Computed values

We ran SevenNet-0 (machine-learned potential) on NaAgNb2O6 (R3, No. 146) and found that its shear modulus (Hill average) is 30.40 GPa, its Young's modulus (Hill average) is 83.31 GPa, its elastic constant C11 is 174.0 GPa, its elastic constant C12 is 86.30 GPa, its elastic constant C13 is 70.48 GPa and its elastic constant C33 is 162.3 GPa.
We ran DFT (PBE) on zirconium cobalt hydride (Cmcm, No. 63) (+3.38% [001]/[010] shear strain) and found that its density of states within about 0.2 eV of the Fermi level is 0.371 states/eV per atom, its spin polarisation near the Fermi level is 0.83 %, its largest spin moment on one atom is 0.647 μB, its energy relative to the unstrained cell is 1.899 meV/atom and its shear stress is 2.261 GPa.
When MoSe2 (R3m) is measured, the optical gap is 1.54 eV (nanostructure, 1 layer, photoluminescence). When molybdenum diselenide (R3m, No. 160) (in the unit cell of MoS2) is calculated with HSE06@PBE, the computed band gap is 0.90 eV.
We ran DFT (PBE) on Na2TlIn (F-43m, No. 216) and found that its formation energy is -0.13 eV per atom.
We ran DFT (r2SCAN) on a 2D slab of TiSn2S3Se3 (-1% uniaxial strain along the shortest lattice vector) (remark: doubtful) and found that its ionization energy is 6.30 eV.
When ordered In0.75Ga0.25Se (Cmmm, No. 65) ([001] axis strained by +3%, remaining dimensions unchanged) is calculated with DFT (PBEsol) (remark: doubtful), the energy relative to the unstrained cell is 5.162 meV/atom.
We ran DFT (PBEsol) on ordered Ga0.5Al0.5As (P3m1, No. 156) and found that its volume is 22.8 Å³ per atom.
When Ba3HfTi2O9 (Pmm2, No. 25) is calculated with PBE0, the computed band gap is 4.34 eV.